Simulation summary

SbInF₆ (R3̄, #148), -1.5% isotropic strain within the (0001) plane
functional: HSE06 hybrid DFT
remark: doubtful: it relaxed to a cell whose proportions differ from the given one's by over 8%
calculated band gap: 4.23 eV

Ta₃Ir₄Co (P4/mmm, #123), at the lattice parameters of Ta₃Ir₄Al
functional: DFT (PBEsol)
magnetic moment: 0.31 μB per atom

spinel ZnTi₂O₄, +1% isotropic strain within the (111) plane
functional: r2SCAN meta-GGA
calculated band gap: 0.00 eV

CaSiCl₆ (R3̄, #148)
functional: DFT (PBEsol)
formation energy: -1.56 eV per atom

RbLiSnF₆ (P312, #149)
functional: DFT (PBEsol)
electron effective mass: 0.79 electron masses

α-Y₂Si₂O₇
functional: B3PW91
calculated band gap: 6.85 eV

LiMnSb (P4/nmm)
functional: DFT (PBEsol)
remark: not the ground state
magnetic moment: 1.27 μB per atom

Ce₂CoNiN (P4/mmm, #123)
functional: WC
formation energy: -0.58 eV per atom

SrZrN₂ (I4̄2d, #122), at 3 GPa
functional: r2SCAN meta-GGA
volume: 17.2 Å³ per atom

ZnAs2 (Pna21)
functional: HSE06 hybrid DFT
formation energy: -0.24 eV per atom
expt.: ZnAs2 (P21/c): formation enthalpy -73.61 kJ/mol (emf of a molten-salt cell)

Ni5AgIn9 (P31m)
functional: HSE06 hybrid DFT
calculated band gap: 0.00 eV

Ca₄AgSnN₂ (Amm2, #38), ε_[001] = -1.2%, uniaxial
functional: r2SCAN meta-GGA
density of states within about 0.2 eV of the Fermi level: 0.233 states/eV per atom
energy relative to the unstrained cell: 0.711 meV/atom
uniaxial stress, positive in tension: -0.864 GPa

Cr6AgSe8 (R-3), on the lattice of Mo6AgSe8
functional: OFR2
density of states within about 0.4 eV of the Fermi level: 0.532 states/eV per atom

CrAsSiO (Pmmn), spins up-up-down-down
functional: DFT-LDA
magnetic moment: 0.00 μB per atom

Ti₂InAl (P4/mmm, #123)
functional: r2SCAN meta-GGA
lattice constant a: 2.895 Å
lattice constant c: 8.342 Å
density: 5.639 g/cm³
mean distance to the nearest neighbour: 2.827 Å
shortest distance from In to its first shell of neighbours: 2.895 Å
longest distance from In to its first shell of neighbours: 3.045 Å

NbS₂H (R3m, #160)
functional: r²SCAN+D3(BJ)
elastic constant C13: 9.67 GPa
elastic constant C33: 48.40 GPa
elastic constant C44: 14.17 GPa
Poisson's ratio (Hill average): 0.237